DFT results

manganese iron cobalt germanide (Mn3FeCoGe3) (space group P6_322) by MACE-MPA-0 (machine-learned potential) -> mean atomic volume 13.0 Å³ per atom
lead magnesium zinc selenide (PbMg2ZnSe4) (space group Pm) by SevenNet-l3i5 (machine-learned potential) -> mean atomic volume 29.0 Å³ per atom
Sc3CoGa3Ge2 (space group P-62m), -0.75% uniaxial strain along [1-100] by r2SCAN -> mean atomic volume 16.6 Å³ per atom
Mg2GeSe4 (space group Fd-3m) by HSE06 -> mean atomic volume 22.8 Å³ per atom
silver copper aluminum telluride (AgCu2AlTe4) (space group I-42m) by PBEsol -> mean atomic volume 26.9 Å³ per atom
V3SbRh12 (space group Im-3m) by r2SCAN -> mean atomic volume 13.9 Å³ per atom
Ba6Se4S (space group C2/m), (100)-plane biaxial strain: -2% by PBEsol -> mean atomic volume 36.7 Å³ per atom
α-Ga2O3 (space group R-3c) by PET-OMAD-S (machine-learned potential) -> mean atomic volume 9.7 Å³ per atom; vs observed: Ga2O3 (C2/m): volume 10.44 Å³/atom (273 K, diffraction)
scandium hafnium arsenide (ScHfAs) (space group P4/nmm) by r2SCAN -> mean atomic volume 19.9 Å³ per atom
C2H7N3O2 (space group P-1), (010)-plane biaxial strain: -2.4% by r²SCAN+D3(BJ) -> mean atomic volume 7.5 Å³ per atom; vs observed: unstrained C2H7N3O2 (P-1): volume 7.98 Å³/atom (293 K, diffraction)
lanthanum copper oxide (LaCuO3) (space group R-3c), (0001)-plane biaxial strain: -0.5% by vdW-DF-cx -> mean atomic volume 11.4 Å³ per atom; vs observed: unstrained LaCuO3 (R-3c): volume 11.54 Å³/atom (diffraction)
HfTiNbSn (space group P4mm) by PBEsol+SOC -> mean atomic volume 18.9 Å³ per atom